At the PET-OMat-S (machine-learned potential) level, In (P6₃/mmc) shows a volume of 28 A^3/atom. As measured, In (I4/mmm) has a volume of 26.02 Å³/atom (diffraction).